Compound  Space group  System  Theory  Remark  Result  lab value
Al2PAs  P-4m2, no. 115  -  PET-OMat-S (machine-learned potential)  -  V/N 22.2 Å³ per atom  -
barium manganite  P63mc, no. 186  +1.5% biaxial strain in (0001), no Poisson relaxation  WC  -  net spin moment 0.60 Bohr magnetons per atom  -
Na3Cl2Br  I4/mmm, no. 139  +3% isotropic strain within the (110) plane  DFT (PBE)  -  elastic strain energy 5.011 meV per atom; mean biaxial stress (tension positive) 1.179 GPa  -
antiperovskite Sc3BIn  Pm-3m, no. 221  -  DFT (PBEsol)  -  V/N 20.0 Å³ per atom  volume = 18.96 Å³/atom (diffraction)
Pb4S2SeTe  P2/m  -  revTPSS  -  calculated direct band gap 0.233 eV  -
HfZrSe4  -  sheet  DFT (PBEsol)  -  ionization energy 5.50 eV  -
rubidium hydroxide  Cmcm, no. 63  -1% isotropic strain within the (001) plane  DFT (PBE)  -  V/N 18.2 Å³ per atom  -
hexagonal-diamond germanium  -  -  DFT (PBE)  -  incompressibility 60 GPa  Ge (diamond cubic, Fd-3m): bulk modulus = 77 GPa
Hf3CN2  C2/m, no. 12  -3% isotropic strain within the (001) plane  DFT (r2SCAN)  -  V/N 11.3 Å³ per atom  -
mikasaite (Fe2S3O12)  -  -1% isotropic strain within the (0001) plane  DFT (PBEsol)  -  lattice strain perpendicular to the (0001) planes 0.856 %  -
Mg2Zn2SeTe3  Pm, no. 6  +1% isotropic strain within the (001) plane  DFT (PBEsol)  -  reciprocal of the direction-averaged inverse hole effective mass 0.286 m_0; elastic strain energy 1.298 meV per atom; mean biaxial stress (tension positive) 0.759 GPa  -
HfSn3S8  -  sheet  DFT (PBE)  -  calculated band gap 0.94 eV  -
GeIn2STe3  -  sheet  PET-OMat-S (machine-learned potential)  -  average in-plane Young's modulus Y2D 75.11 N/m  -
Fe3PtNi3  R3m  -  EAM (force field)  -  incompressibility 149 GPa  -
Zr2TaNb2N5  R3m, no. 160  -  DFT (PBEsol)  -  density of states N(E) averaged over approximately EF ± 0.2 eV 0.415 states/eV per atom  -
Ge3C  P3m1, no. 156  -  rSCAN  doubtful: it includes the strain energy of another functional's geometry  formation energy 0.54 eV/atom  -